According to GGA-PBEsol, ilmenite-type NaNbO3 (space group R-3) has a relative total energy (Pm3̄m phase taken as zero) of -19.97 meV atom⁻¹.
At the GGA-PBE level, AsGaNi₂ (space group Pmn2₁) (+1% [010] uniaxial strain) shows a longest Ni bond length in the first coordination shell of 2.982 angstrom and an average strain perpendicular to the loading direction of -0.399 %.
At the PW91 level, tetragonal perovskite SRO (space group I4/mcm) (+1.5% [100] uniaxial strain) shows a density of states within about 0.2 eV of the Fermi energy of 0.458 states/eV per atom, a spin polarization near the Fermi level of -29.42 % and a highest spin moment of any atom of 1.190 μB. Experiment gives unstrained SrRuO3 (Pnma) an ordered moment of 1.4 μB (for Ru, neutron powder diffraction).
At the GGA-PBE level, CaMnN₂ (space group P6₃/mmc) (+1.5% biaxial strain in (112̄0), no Poisson relaxation) shows a highest spin moment of any atom of 2.881 μB, a strain energy per atom of 5.830 meV atom⁻¹ and a mean in-plane stress (negative in compression) of 5.871 GPa.
According to GGA-PBEsol, titanium dioxide (space group P6₄22) has a static dielectric constant κ of 8. In experiments on TiO2 (rutile, P42/mnm), the static permittivity is 173 (single crystal, along the principal crystal axis).
According to PET-OMAD-S+D3(BJ) (machine-learned potential), As₂Ga₄InSb₃ (space group I4̄m2) has a Voigt–Reuss–Hill shear modulus of 25.30 GPa, a Young's modulus E in the Hill approximation of 66.03 GPa, an elastic constant C11 of 95.39 GPa, an elastic constant C12 of 27.44 GPa, an elastic constant C13 of 45.31 GPa and an elastic constant C33 of 80.69 GPa.
At the PBE+U level, CuEu₅Sb₃ (space group P6₃/mcm) shows a net magnetic moment μ of 3.9 μ_B/atom.
At the RPBE level, Al₁₁Ti₃W₂ (space group P4mm) (remark: doubtful: the average over energy may be far from the value at the Fermi level itself, and can even change the other way) shows a density of states within about 0.4 eV of the Fermi energy of 0.406 states/eV per atom.
According to GFN1-xTB (tight binding), Ge₆Si₅Ta (space group Pmm2) has a mean atomic volume of 23 Å³ per atom.
At the GGA-PBEsol level, MgSb₂Sn (space group R3m) shows a ⟨v_F⟩ of 3.651 10⁵ m/s.
At the revTPSS level, rock-salt lead telluride (space group Fm3̄m) (+1.5% [001] uniaxial strain) shows a lowest zone-center optical phonon frequency (negative if imaginary) of 28.06 cm^-1.
At the LDA level, AlBNP (space group P6̄m2) (+2% [112̄0] uniaxial strain) (remark: doubtful: the gap is so narrow that the bands may be crossed or inverted) shows a calculated min. direct gap of 0.423 eV.